{"formula": "Ca2SiB2O7", "sg": "P-421m", "xc": "r2SCANh, of the electrons alone, at long wavelengths", "birefringence Δn": 0.004, "refractive index": 1.709}
{"formula": "Ca2Ge2As3P", "sg": "C2, monoclinic", "xc": "r²SCAN", "enthalpy of formation [eV per atom]": -0.61}
{"formula": "Mg2CdSe3", "sg": "Cc, monoclinic", "case": "(13-3)-oriented surface", "xc": "r²SCAN", "surface energy per unit area [J/m²]": 0.49}
{"formula": "LiBeN", "sg": "P21/c, monoclinic", "xc": "DD-r2SCANH", "calculated band gap [eV]": 4.92}
{"formula": "Hg4CdTeSe4", "sg": "I-4m2, tetragonal", "case": "(001)-oriented surface", "xc": "r²SCAN", "surface energy per unit area [J/m²]": 0.13}
{"formula": "Ti3Pd4", "sg": "I4/mmm, tetragonal", "xc": "r2SCAN, from the Fermi surface", "⟨ħω_p⟩ [eV]": 3.40}
{"formula": "hexagonal Ni2P", "lab value": "volume = 11.17 Å³/atom (diffraction)", "xc": "r²SCAN", "cell volume per atom [Å³/atom]": 10.9}
{"formula": "Ti3Al3C", "sg": "Fd-3m, cubic", "xc": "PBEsol", "resistivity ρ at 300 K [μΩ cm]": 122.1}
{"formula": "MgGe(BO3)2", "sg": "R-3, rhombohedral", "xc": "HSE06", "κph(300 K) along a from HSE06 Boltzmann transport calculations [W/m-K]": 20.46, "BTE-calculated LTC along the b axis at 300 K using HSE06 [W/m-K]": 20.46, "BTE-predicted c-direction phonon thermal conductivity κph at 300 K in HSE06 [W/m-K]": 11.83, "phonon MFP at 50% of cumulative κL at 300 K from the HSE06 Boltzmann transport equation [nm]": 37.0, "κL,avg (300 K, isotopically pure, BTE, HSE06) [W/m-K]": 18.44, "four-phonon scattering fraction for heat-carrying phonons at 300 K (BTE, HSE06) [%]": 3.5}
{"formula": "YInTe3", "sg": "R3m, rhombohedral", "xc": "r²SCAN", "high-frequency relative permittivity": 11.12}
{"formula": "Cu2GaBS4", "sg": "I-4, tetragonal", "xc": "DD-r2SCANH with spin-orbit coupling", "calculated band gap [eV]": 3.14}
{"formula": "Nb12GaSn3", "sg": "Pmmm, orthorhombic", "xc": "r²SCAN", "transport spin polarisation Pt (negative for minority spin) [%]": 0.00, "smallest principal value of the plasma frequency tensor [eV]": 2.98, "ħω_p (largest principal component) [eV]": 3.09, "ρ × λ [10⁻¹⁶ Ω m²]": 12.2, "ρ × λ (best axis) [10⁻¹⁶ Ω m²]": 11.7, "(ρλ)_max (worst axis) [10⁻¹⁶ Ω m²]": 12.6}
{"formula": "TlAc3O6", "sg": "Cmc21, orthorhombic", "xc": "r²SCAN", "lattice thermal conductivity along the most conductive direction at 300 K (BTE, r2SCAN) [W/m-K]": 3.70}
{"formula": "LaHgPb", "sg": "P63/mmc, hexagonal", "xc": "r²SCAN", "shear modulus [GPa]": 29, "Young's modulus of elasticity [GPa]": 74}
{"formula": "MgHgTe2", "sg": "R3m, rhombohedral", "xc": "HSE06", "enthalpy of formation [eV per atom]": -0.66}
{"formula": "SrY2Se4", "sg": "Pnma, orthorhombic", "case": "(101)-oriented surface", "xc": "r2SCAN+rVV10", "surface energy per unit area [J/m²]": 0.80}